Computed values

Task: estimate the r²SCAN result for Sc2InN3 in P4/mmm.
Answer: calculated VBM–CBM gap 0.7 eV

Task: estimate the GGA-PBEsol result for Sn substituting for In in Y2ScInN4 in I-4m2 (1 in 4).
Answer: substitution energy E$_{sub}$ 0.5 eV

Q: What does PET-MAD-S 1.6 (machine-learned potential) give for defect stannite zinc thiogallate?
A: The cell volume per atom is 21 Å^3/atom.

Task: estimate the LDA result for the neutral Ag vacancy in RuNi$_{2}$AgAl$_{4}$ in P4/mmm (32-atom cell).
Answer: average nearest-neighbor outward relaxation at the defect site -0.134 Å and displacement d$_{max}$ of the most displaced host atom 0.135 Å

Q: What does HSE06@PBE give for a sheet of alpha-germanium monoselenide (1 layer)?
A: The electron affinity χ is 3.1 eV.
Experiment gives GeSe (Pnma) an electron affinity of 4.27 eV (ionisation energy less the band gap).

Task: estimate the WC result for the (10-11) surface of hexagonal diamond Si in P63/mmc (10.3 Å film, hydrogen-capped).
Answer: ionization potential (IP) 4.6 eV

Task: estimate the PBE+D3(BJ) result for the (11-20) face of MgZn$_{2}$O$_{3}$ in P3m1 (9.7 Å film).
Answer: calculated VBM–CBM gap 1.6 eV
As measured, MgZn2O3 (alloy, P63mc) has a band gap of 3.99 eV (film, optical transmission).

Task: estimate the optB88-vdW result for the (11-20) surface of InAlSb2 in P3m1 (8.9 Å film).
Answer: ionization potential (IP) 5.0 eV

Task: estimate the optB86b-vdW result for the (11-20) face of GeSiCSn in R3m (3.7 Å film).
Answer: ionization potential (IP) 5.0 eV

Task: estimate the LDA result for ordered Sc$_{0.8}$In$_{0.2}$N in C2/m.
Answer: calculated VBM–CBM gap 0.7 eV

Task: estimate the GGA-PBEsol result for a neutral V-on-Ta antisite in TaV4Mo in F-43m (24-atom cell, from the pure elements).
Answer: defect formation energy 0.7 eV

Task: estimate the LDA result for a substitutional S impurity at the Se site (site 1 of 3) in ordered In$_{0.5}$Ga$_{0.5}$Se$_{0.75}$Te$_{0.25}$ in P3m1 (1 in 12).
Answer: calculated highest occupied to lowest unoccupied eigenvalue gap 0.000 eV